Computed values

Crystal; Symmetry; System; measured; Theory; Result
orthorhombic BaHgZnSb2; Pnma, orthorhombic; -; -; DFT (r2SCAN); volume per atom 30.4 Å^3/atom
triclinic MnWBr4; P1, triclinic; -; -; r2SCAN+U+rVV10; "maximum atomic magnetic moment μ_max 4.46 Bohr magnetons; magnetization 0.00 T; energy of the lowest non-ferromagnetic order relative to the ferromagnetic state -262.2 meV per magnetic atom"
tetragonal Hg4MnTe5; I-4, tetragonal; -; -; r2SCAN+rVV10; "ρ_calc 7.32 g/cm³; energy relative to competing phases 7 meV/atom; energy of cohesion 2.13 eV per atom"
tetragonal NaC; I4_1/acd, tetragonal; -; formation enthalpy = 4.1 kcal/mol for Na2C2, or 0.0444 eV/atom; DFT (PBE); formation energy from the elements 0.22 eV per atom
CoSi2; Cmce; -; CoSi2 (Fm-3m): Young's modulus = 160 GPa; DFT (r2SCAN); "shear modulus 120 GPa; elastic modulus 299 GPa"
monoclinic Hg2O; P2_1/c, monoclinic; -; -; DFT (PBEsol); net magnetization 0.00 μB/atom
triclinic RbNb3O2N4; P-1, triclinic; -; -; r2SCAN+rVV10; computed minimum direct band gap 1.75 eV
trigonal Bi11Sb; P3m1, trigonal; -; -; r2SCAN+D4; "ρ_calc 9.44 g/cm³; energy relative to competing phases 2 meV/atom; DOS at the Fermi level 0.09 per eV per atom"
triclinic Ca3Ni5Ga; P-1, triclinic; spin polarization neglected; -; DFT (r2SCAN); formation energy from the elements -0.23 eV per atom
monoclinic Ba2Fe2O5; Cm, monoclinic; -; BaFeO2.5 (monoclinic vacancy-ordered perovskite, P21/c): ordered moment = 4.2 μB (for Fe, 300 K, neutron powder diffraction); DFT (r2SCAN); "maximum atomic magnetic moment μ_max 3.43 Bohr magnetons; magnetization 0.00 T; energy of the lowest non-ferromagnetic order relative to the ferromagnetic state -332 meV per magnetic atom"
monoclinic Na2MnO3; C2/m, monoclinic; -; -; r2SCAN+U; formation energy from the elements -1.94 eV per atom
Ga2(PO4)F3; R3; -; -; DFT (r2SCAN); "ρ_calc 3.38 g/cm³; energy relative to competing phases 87 meV/atom; energy of cohesion 4.77 eV per atom"
RbFe2F6; Pnma; -; -; r2SCAN+U; "ρ_calc 3.90 g/cm³; energy relative to competing phases -10 meV/atom"
SrLaO2F; P3m1; -; -; hybrid DFT (HSE06); net magnetization 0.00 μB/atom
K2CrI4F; P4/mmm; -; -; r2SCAN+U; volume per atom 35.3 Å^3/atom
CsLa2I5; P4/mbm; -; -; HSE06+D3; computed electronic band gap 0.64 eV
cubic CaNi4In; F-43m, cubic; spin polarization neglected; -; DFT (r2SCAN); "ρ_calc 7.63 g/cm³; energy of cohesion 4.02 eV per atom; DOS at the Fermi level 0.677 per eV per atom"
hexagonal LaPd2In; P6_3/mmc, hexagonal; -; -; DFT (r2SCAN); "shear modulus 31 GPa; elastic modulus 83 GPa"
tetragonal Ta8W3Re5S2; P4mm, tetragonal; -; -; r2SCAN+rVV10; volume per atom 16.1 Å^3/atom
tetragonal Sr2PtIrO5; P4/m, tetragonal; spin polarization neglected; -; DFT (r2SCAN); volume per atom 13.6 Å^3/atom
tetragonal VO(SO4); P4/n, tetragonal; -; VO(SO4) (Pnma): volume = 11.70 Å³/atom (292 K, diffraction); DFT (PBE); volume per atom 14.1 Å^3/atom
triclinic (SO2)(SOF2); P1, triclinic; -; -; r2SCAN+D4; volume per atom 17.2 Å^3/atom
cubic Ba2LaNbO6; Fm-3m, cubic; -; -; hybrid DFT (HSE06); computed electronic band gap 4.53 eV
Rb2KScF6; I4/m; -; -; DFT (r2SCAN); "ρ_calc 3.38 g/cm³; energy relative to competing phases -14 meV/atom; energy of cohesion 4.73 eV per atom"